Calculated properties

| compound | space group | system | functional | theoretical band gap [eV] | experiment |
|---|---|---|---|---|---|
| Be1 Cs2 O2 | C2/m | - | HSEsol | 3.65 | - |
| Cu6 Ni1 | C2/m | - | DFT-r2SCAN | 0.00 | - |
| Al1 Hf1 Nb1 O6 | P42nm | - | GW (G0W0@r²SCAN) | 4.16 | - |
| Hg1 Sn1 Sr1(11-20) | P63mc | 4.9 Å thick layer | DFT-HSE06 | 0.36 | - |
| Au8Sn | I4/mmm | (001) surface, 8.2 Å film | DFT-HSE06 | 0.00 | - |
| Al1 Cl6 Sc1 | R3 | - | DFT-HSE06 | 5.26 | - |
| Co1 Ga4 Ir1 Sc2(010) | Amm2 | 8.1 Å thick layer | HISS | 0.00 | - |
| Au1 Br4 Tl1 | C2/m | two-dimensional structure, 2L | DFT-HSE06 | 1.68 | - |
| F8 Zn2 Zr1(001) | C2/m | 12.8 Å thick layer | DFT-HSE06 | 7.06 | - |
| Be1 Hg1 S3 Zn1 | Imm2 | - | DFT (LDA) | 1.18 | - |
| Be2 Hg1 S6 Zn3(100) | C2 | 16.7 Å thick layer | sX-LDA | 2.88 | - |
| Ga2 Ta3 Zr1 | Fmm2 | - | DFT-PBEsol | 0.00 | - |
| Al1 Au2 Ca1 Ga1 | P4/nmm | - | DFT (LDA) | 0.00 | - |
| Mg2 Nb1 Pd3(110) | P4/mmm | 10.3 Å thick layer | DFT-HSE06 | 0.00 | - |
| YbPd2Si | Pnma | (010) surface, 10.3 Å film | DFT-PBEsol | 0.00 | - |
| B3 W4 | - | film with its surfaces parallel to the (010) planes, t ≈ 8 Å, outermost W atoms replaced with Cr | DFT-HSE06 | 0.00 | - |
| I5 Na4 Tl1(010) | Immm | 13.2 Å thick layer | DFT-PBEsol | 3.38 | - |
| Ba3 H4 S2 Sr1 | Cm | - | DFT-r2SCAN | 2.34 | - |
| Pt1 Se6 Sn2 | C2/m | - | r²SCAN+D3(BJ) | 0.70 | - |
| KSrRhH6 | F-43m | - | HISS | 4.90 | - |
| Mg3 Pb4 Se7(100) | C2/m | 8.3 Å thick layer | HSE12 | 1.42 | - |
| TaNbSi | - | (110) film, about 9 Å thick ({112} on the underlying tetragonal axes), with Hf for the outermost Ta | DFT-r2SCAN | 0.00 | - |
| As1 Ga5 P4(100) | I-4m2 | 3.9 Å thick layer | DFT-HSE06 | 2.49 | bulk As1 Ga5 P4 (alloy, F-43m): band gap 2.2 eV (300 K) |
| RbLiRhF6 | P312 | (11-20) surface, 5.3 Å film | DFT-HSE06 | 1.67 | - |
| Cu3 Ir1(11-20) | R-3m | 7.8 Å thick layer | DFT (LDA) | 0.00 | - |
| Co1 P1 Te1 | Pbca | - | DFT-HSE06 | 0.94 | - |
| Sc2RuZn2 | I4/mmm | (101) surface, 6.3 Å film | HSE12s | 0.00 | - |
| Ti2AlC | R3m | (11-20) surface, 4.5 Å film | r²SCAN+D3(BJ)-ATM | 0.00 | bulk Ti2AlC (MAX phase, P63/mmc): band gap 0 eV (a metal, no gap) |
| Ca1 P1 Pt1(11-20) | P-6m2 | 10.0 Å thick layer | DFT-HSE06 | 0.00 | - |
| RbCrVCl6 | P312 | - | r²SCAN+rVV10 | 0.69 | - |
| Au1 La1 O3 | P21/m | - | r²SCAN+rVV10 | 2.05 | - |
| Au1 Br7 Cs2 | I4/mmm | - | sX-LDA | 1.72 | - |